Calculations on orthorhombic YF3 (Pnma, #62) with vdW-DF2 yield an average volume per atom of 12.9 Å3/atom. Experiment gives YF3 (Pnma) a volume of 11.95 Å³/atom (diffraction).
With DFT-LDA, we obtain for BaN6 (P21/m, #11) (remark: of the electrons alone, at long wavelengths) a refr. index of 1.82 and a double refraction of 0.347.
Calculations on δ-TiH2 (Fm-3m) with vdW-DF-cx yield a formation enthalpy of -0.53 eV atom⁻¹. Experiment gives TiH2 (Fm-3m) a formation enthalpy of -144.4 kJ/mol, or -0.4987 eV/atom (powder, experimental value quoted from a compilation).
With r²SCAN+D4, we obtain for Pt3Co (Pm-3m, #221) a formation enthalpy of -0.13 eV atom⁻¹.
With r2SCAN meta-GGA, we obtain for V4GaS8 (F-43m, #216) a G_iso of 50.4 GPa, a Young's modulus (isotropic average) of 125 GPa, a Poisson's ratio of a randomly oriented polycrystal of 0.244, an elastic stiffness c11 of 138 GPa, an elastic stiffness c12 of 53.9 GPa and an elastic stiffness c13 of 53.9 GPa.
With optB86b-vdW, we obtain for CuH (P63mc, #186) a compression modulus of 113 GPa. In experiments on it, the bulk modulus is 72.5 GPa (298 K, DAC XRD compression).
Calculations on matlockite-type SrClF (P4/nmm) with BEEF-vdW yield a formation enthalpy of -3.44 eV atom⁻¹.
Calculations on rock salt KCl with PET-MAD, Reuss's bound at 300 K, on a structure that the potential relaxed and DFT didn't yield a compression modulus of 16 GPa. Experiment gives KCl (Fm-3m) a bulk modulus of 18.2 GPa (298 K).
Calculations on MoF5 (C2/m) with DFT (PBE) (remark: it relaxed far from the starting structure) yield a formation enthalpy of -2.49 eV atom⁻¹. Experimentally, MoF5 (C2/m) has a formation enthalpy of -1387 kJ/mol (alkaline hydrolysis calorimetry).
Calculations on CoTa2O6 (P42/mnm) with HSE06+D3 (remark: D3 may have made this false) yield a lattice constant a of 4.719 Å and a c-axis length of 9.101 Å. Measurements on it find a = 4.736, c = 9.173 Å (powder X-ray diffraction at room temperature).
Calculations on AsSeI (P21/c, #14) with r²SCAN+rVV10, corrected for spin-orbit coupling yield a formation enthalpy of -0.18 eV atom⁻¹.
With PBE+D3, we obtain for post-perovskite IrCaO3 a lattice constant a of 3.185 Å, a b lattice parameter of 9.753 Å and a c-axis length of 7.295 Å. In the lab, it shows a = 3.147, b = 9.866, c = 7.302 Å (diffraction, on the paper's own axes).